Calculated properties

Calculations on the (110) fluorite-type AuGa₂ surface (11.0 Å slab) with PBEsol (remark: doubtful: it includes the strain energy of another functional's geometry) yield a specific surface energy of 0.9 J/m^2. Calculations on bromine on the selenium site in MoSeTe (P6̄m2, hexagonal) (on 1 of 8 sublattice sites) with r2SCAN+rVV10 (remark: doubtful: it includes the strain energy of another functional's geometry) yield a ΔE_sub of 0.9 eV. Calculations on Ti2Cd (I4/mmm) with PBE yield a formation enthalpy of -0.1 eV per atom. Calculations on In₃Sn (Fm3̄m, cubic) with PBEsol yield a formation enthalpy of 0.0 eV per atom. Calculations on a sheet of SnPbSSe with PBEsol yield a calculated band gap of 1.1 eV. Calculations on the (100) surface of Sr2ZrTiO6 (I4/m) (5.6 Å film) with PBE yield a calculated smallest direct gap of 3.640 eV. With LDA, we obtain for Mn₃Co₃AsSbP (P6̄, hexagonal) an electronic density of states near the Fermi level (within about 0.4 eV) of 0.818 states/eV per atom, a spin polarisation in the vicinity of the Fermi level of -39.77 % and a maximum local spin moment of 2.781 Bohr magnetons. When WSSe (P3m1) is measured, the optical gap is 1.89 eV (film, 1 layer, 4 K, reflectance contrast and photoluminescence). With PBE0@PBE, we obtain for a neutral vacant selenium site in 2H-WSSe (periodic cell with 24 atoms) a calculated largest Eg near the Fermi energy of 1.575 eV and a calculated HOMO-LUMO gap of 1.575 eV. With vdW-DF-cx, we obtain for the (0001) NaMo₃Se₃ surface (P6₃/m, hexagonal) (11.3 Å slab) a calculated band gap of 0.0 eV. Calculations on Sn₂GeSe₆ (R3̄, rhombohedral) with PBE+D3(BJ) yield a V/N of 24 Å³ per atom. As measured, Li2TiO3 (C2/c) has a formation enthalpy of -1670.7 kJ/mol (298.15 K). Calculations on Li₂TiO₃ (Immm, orthorhombic) with PBEsol yield a formation enthalpy of -2.7 eV per atom. With PBEsol+D3(BJ), we obtain for the (100) KCuS₂ surface (Cmcm, orthorhombic) (5.4 Å slab) (remark: doubtful: it includes the strain energy of another functional's geometry) a specific surface energy of 0.4 J/m^2. With PBE, we obtain for TiSiO₄ (Cmmm, orthorhombic) a softest optical mode frequency at q = 0 (negative if unstable) of 40.62 cm^-1. In experiments on Hg (P21/c), the volume is 45.13 Å³/atom (diffraction). With r2SCAN+D3(BJ)-ATM, we obtain for Hg (P6₃/mmc, hexagonal) a V/N of 26 Å³ per atom. With optB86b-vdW, we obtain for a neutral tin-on-germanium antisite in GeSi₃C₃Sn (P3m1, trigonal) (32-atom simulation cell, with respect to the elemental phases) (remark: doubtful: it includes the strain energy of another functional's geometry) a ΔEf of 0.8 eV. With HSE06+D3(BJ)-ATM, we obtain for InScGa₂O₆ (R3, rhombohedral) a calculated largest Eg near the Fermi energy of 4.559 eV and a calculated HOMO-LUMO gap of 4.559 eV.